Simulation summary

compound & space group & case & method & result & expt. \\
\hline
LiIrSe2 & P-3m1, No. 164 & - & LDA & elastic Debye temperature θ$_{D}$ 289.4 K & - \\
CoPt$_{3}$ & C2/m & ε$_{biax}$ = +1.2% in the (001) plane & HSE06 & cell volume per atom 15 A^3/atom & unstrained CoPt3 (Pm-3m): volume 14.06 Å³/atom (diffraction) \\